Simulation summary

At the DFT-HSE06 level, VPt [P4/mmm] shows a volume of 13.8 Å³/atom. In the lab, it shows a volume of 14.08 Å³/atom (diffraction).
At the DFT-PBEsol level, OZn [No. 216] shows a volume of 11.8 Å³/atom. In experiments on OZn (P63mc), the volume is 11.80 Å³/atom (diffraction).
At the r2SCAN+D3(BJ) level, GaInS$_3$ [No. 36] shows a volume of 22.3 Å³/atom.
According to TM, HfRuVN3 [Imm2] (remark: doubtful: a missing or small moment may come from starting with too little spin, or none) has a volume of 10.6 Å³/atom.